MoSeTe, nanosheet, uniaxially strained in-plane by +1.5%, normal to a shortest lattice vector, remaining dimensions unchanged; DFT-PBEsol (remark: doubtful); directionally averaged hole effective mass (harmonic mean): 0.786 m_e
Ni3Cu3Sn2 (Pmm2), +3.6% uniaxial strain along [001]; SevenNet-0 (machine-learned potential); total energy per atom referenced to zero strain: 3.671 meV atom⁻¹; uniaxial stress (tension positive): 2.293 GPa
Ge5C7 (Cm); DFT-r2SCAN (remark: doubtful: it includes the strain energy of another functional's geometry); formation enthalpy: 0.84 eV/atom
Lu₂GaScO₆ (P6̄m2, hexagonal), +4.5% [112̄0]/[11̄00] shear strain; PET-OMAD-S (machine-learned potential); total energy per atom referenced to zero strain: 3.001 meV atom⁻¹; shear stress τ: 1.794 GPa
SnSeN₂S (I4̄m2, tetragonal), [110] axis strained uniaxially by +1%; PET-MAD-S 1.6 (machine-learned potential); average volume per atom: 15.6 Å3/atom
ordered AlP₀.₅As₀.₂₅Sb₀.₂₅ (Cm, monoclinic); HSEsol; calculated energy gap: 1.46 eV
Sr₂Mn₂O₅ (Pbam, orthorhombic), under biaxial strain of -0.75% in the (010) plane; DFT-PBEsol (remark: not the ground state); average volume per atom: 12.4 Å3/atom [lab value: unstrained Sr2Mn2O5 (Pbam): volume 12.58 Å³/atom (diffraction)]
Sr₂HfMnO₆ (P4/mmm, tetragonal); PET-OMat-S (machine-learned potential) (remark: not the ground state); bulk elastic modulus: 143 GPa
In₂Ga₂As₃F₃ (R3, rhombohedral); DFT-PBE; density of states N(E) averaged over approximately EF ± 0.2 eV: 0.197 states/eV per atom
CdS (P63mc); HSE06@PBE; calculated energy gap: 1.94 eV [lab value: CdS (β): band gap 2.5 eV (single crystal)]
3C-SiC, [001] axis strained uniaxially by -1.2%; GFN1-xTB (tight binding); CBM effective mass: 0.43 m_e [lab value: unstrained SiC (zincblende, F-43m): electron mass 0.31 m_e]
Pb3S2Se (Immm), +1.5% uniaxial strain along [100], other dimensions held; optB88-vdW; lowest Γ-point phonon frequency excluding acoustic modes (imaginary reported as negative): -38.54 cm^-1
2H-Ge; GFN1-xTB (tight binding); average volume per atom: 24.4 Å3/atom [lab value: Ge (Fd-3m): volume 22.64 Å³/atom (298 K, diffraction)]
V₄MoN₅ (R3̄m, rhombohedral); MACE-MPA-0 (machine-learned potential); average volume per atom: 8.9 Å3/atom
ordered Sn₁.₅Ge₀.₅C (I4̄m2, tetragonal), [110] axis strained uniaxially by -2%; DFT-PBEsol; density of states N(E) averaged over approximately EF ± 0.2 eV: 0.154 states/eV per atom; total energy per atom referenced to zero strain: 2.569 meV atom⁻¹; uniaxial stress (tension positive): -1.790 GPa
GaN, [112̄0] axis strained uniaxially by +1.5%; DFT-PBEsol; a: 3.183 Å; lattice parameter c: 5.172 Å; calculated density: 6.068 g/cm³; mean nearest-neighbour distance: 1.948 Å; shortest N–neighbor distance in the first coordination shell: 1.948 Å; maximum distance from N to its first-shell neighbors: 1.955 Å [lab value: unstrained GaN (wurtzite, P63mc): a = 3.19, c = 5.19 Å (300 K), density 6.1 g/cm³ (300 K)]
SnGeSiO₆ (P2, monoclinic); rigid-ion Morse (force field) (remark: without LO-TO splitting); ω_max(Γ): 1050 cm^-1
ordered In₀.₅Ga₀.₅As (Cm, monoclinic), [010] axis strained uniaxially by +0.8%; DFT-PBE (remark: doubtful: so small a gap may close between the k-points); calculated energy gap: 0.02 eV [lab value: unstrained In0.5Ga0.5As (alloy, F-43m): band gap 0.81 eV]
Ba3HfZr2O9 (Cmmm), +3% biaxial strain in the (001) plane, other dimensions held; HSE06@PBE; calculated lowest direct bandgap: 5.172 eV
SiO₂ (P6₂22, hexagonal), under biaxial strain of -1% in the (0001) plane; PBE+D3(BJ); calculated energy gap: 5.66 eV [lab value: unstrained SiO2 (phase not stated): band gap 8.6 eV (bulk)]
Fe₂CoNi (P4/mmm, tetragonal), under biaxial strain of -0.5% in the (001) plane; DFT-PBE; magnetic moment per atom: 2.02 μB per atom
tetragonal BaTiO₃; DFT-PBEsol; lowest Γ-point phonon frequency excluding acoustic modes (imaginary reported as negative): -110.1 cm^-1; average high-frequency dielectric constant: 6.280; directionally averaged long-wavelength refractive index: 2.506; extraordinary minus ordinary refractive index: -0.133 [lab value: electronic permittivity 5.76 (approximate, square of visible refractive index 2.4), refractive index 2.4 (average index), size of the birefringence 0.055 (tetragonal, single crystal, 298 K, negative, n_c - n_a = -0.055)]
LiNiSSe (P3m1, trigonal); DFT-PBEsol; calculated density: 4.807 g/cm³; mean nearest-neighbour distance: 2.384 Å; a: 3.461 Å; lattice parameter c: 5.881 Å; average Ni-site bond length (6 nearest neighbors): 2.351 Å
In4P3As (R3m); DFT-PBEsol; a: 4.194 Å; lattice parameter c: 41.10 Å; calculated density: 4.990 g/cm³; mean nearest-neighbour distance: 2.555 Å; shortest In–neighbor distance in the first coordination shell: 2.544 Å; maximum distance from In to its first-shell neighbors: 2.630 Å
CoAg (P63/mmc); PET-OMat-S (machine-learned potential); formation enthalpy: 0.44 eV/atom
AuAgSn₈ (C222, orthorhombic), under biaxial strain of -1.5% in the (001) plane; DFT-PBEsol (remark: doubtful); density of states N(E) averaged over approximately EF ± 0.2 eV: 0.432 states/eV per atom; total energy per atom referenced to zero strain: 3.280 meV atom⁻¹
Eu₃Pd₇C₂ (R3̄m, rhombohedral); PBE+U; a: 5.666 Å; lattice parameter c: 22.85 Å
Au₂V₃S₆Te (P6̄2m, hexagonal); DFT-PBEsol; average volume per atom: 16.7 Å3/atom
In2AlAs3 (Pm), -2.4% uniaxial strain along [100]; MACE-MPA-0 (machine-learned potential); average volume per atom: 27.1 Å3/atom
infinite-layer SrCuO2 (P4/mmm); CHGNet 0.3.0 (machine-learned potential); G_Hill: 52.38 GPa; Young's modulus (Voigt–Reuss–Hill average): 134.8 GPa; elastic stiffness constant C11: 218.6 GPa; elastic stiffness constant C12: 114.9 GPa; elastic stiffness constant C13: 51.49 GPa; elastic stiffness constant C33: 131.1 GPa
Ge3SSeTe (P3m1), -2.25% biaxial strain in the (11-20) plane; DFT-PBE (remark: doubtful); maximum distance from Se to its first-shell neighbors: 3.066 Å
Al₃BP₂As₂ (Pmm2, orthorhombic); DFT-HSE06; calculated lowest direct bandgap: 1.444 eV